Hf5Se (space group P-1, No. 2), spin-paired calculation | DFT (r2SCAN) | formation energy per atom -0.21 eV per atom
Ni7PtSi8 (space group P-1), (1-10) surface, no spin | r²SCAN+rVV10 | E_vac − EF 4.58 eV
Ti4SnC3 (space group P6_3/mmc, No. 194) | r²SCAN+rVV10 | G 141 GPa | E-modulus 339 GPa
AgCSO3F3 (space group R-3, No. 148), carriers: electrons | HSE06 with spin-orbit coupling where it matters, over all directions | effective mass of electrons 1.20 m0
Hf4ON (space group P2_1/c, No. 14) | DFT (r2SCAN) | elongation of the equilibrium crystal habit 1.07 | Wulff shape flatness 1.1 | average surface energy of the equilibrium crystal shape 2.019 J/m² | nanoparticle formation energy (size 5 nm) -1.370 eV per atom | Wulff shape sphericity Ψ 0.94
Cd23Be6GeSe30 (space group P1, No. 1) | HSEsol | cell volume per atom 25.2 A^3/atom
Mg2V2O7 (space group P-1, No. 2) | DD-RSH-CAM | calculated difference between the lowest direct and fundamental band gaps (E_dir − Eg) in DD-RSH-CAM 0.02 eV
ErAgW2O8 (space group C2/m) | DFT (r2SCAN) | cell volume per atom 12.5 A^3/atom [lab value: volume = 12.60 Å³/atom (diffraction)]